Calculated properties

fluorite-type iron disilicide, -1% biaxial strain in the (111) plane by HSEsol => density of states N(E) averaged over approximately E_F ± 0.2 eV 0.620 states/eV per atom, mean Fermi speed 5.629 10⁵ m/s, strain-induced change in total energy -0.180 meV/atom, average in-plane normal stress (+ tensile, − compressive) -0.344 GPa
HgSeSn (space group Cmme, orthorhombic), -1% biaxial strain in the (001) plane by LDA => density of states N(E) averaged over approximately E_F ± 0.2 eV 0.151 states/eV per atom, strain-induced change in total energy 2.242 meV/atom, average in-plane normal stress (+ tensile, − compressive) -1.472 GPa
TiCuAl (space group P4/nmm) by AM05 => density of states N(E) averaged over approximately E_F ± 0.2 eV 0.621 states/eV per atom
W (space group Im-3m) by OFR2 => density of states N(E) averaged over approximately E_F ± 0.2 eV 0.439 states/eV per atom, mean Fermi speed 8.181 10⁵ m/s, ħω_p (directional average) 7.582 eV, orientation-averaged ρλ product 8.451 10⁻¹⁶ Ω m² [experiment: plasma energy 6.2 eV (295 K, Drude fit); W (Im-3m): product of resistivity and mean free path 10.1 10⁻¹⁶ Ω m² (film, by Fuchs' model, Fuchs-Sondheimer fit of resistivity against thickness)]
CdHf5 (space group P4/mmm, tetragonal), +1% uniaxial strain along [100] by AM05 => density of states N(E) averaged over approximately E_F ± 0.2 eV 1.161 states/eV per atom, strain-induced change in total energy 0.708 meV/atom, uniaxial tensile stress (negative in compression) 1.069 GPa
Ga6La (space group P4/mmm, tetragonal) by r2SCAN+SOC => density of states N(E) averaged over approximately E_F ± 0.2 eV 0.187 states/eV per atom
PbSiSn2 (space group R3m, rhombohedral), on the lattice of Sn2GeSi by r2SCAN+rVV10 => density of states N(E) averaged over approximately E_F ± 0.2 eV 0.176 states/eV per atom
CaGeIr2Si (space group I4mm, tetragonal), +2% biaxial strain in the (100) plane by LDA => density of states N(E) averaged over approximately E_F ± 0.2 eV 0.287 states/eV per atom, strain-induced change in total energy 11.01 meV/atom, average in-plane normal stress (+ tensile, − compressive) 5.032 GPa
CrMo8W (space group P-1, triclinic) by HSE06 => density of states N(E) averaged over approximately E_F ± 0.2 eV 0.461 states/eV per atom
Sr2CuO2F2 (space group I4/mmm) by BLYP+SOC => density of states N(E) averaged over approximately E_F ± 0.2 eV 0.104 states/eV per atom
Cu2Sn (space group Fm-3m, cubic) by PBEsol => density of states N(E) averaged over approximately E_F ± 0.2 eV 0.381 states/eV per atom, mean Fermi speed 11.12 10⁵ m/s
Al4Co5Pb (space group P4/mmm, tetragonal) by PBEsol+SOC => density of states N(E) averaged over approximately E_F ± 0.2 eV 0.571 states/eV per atom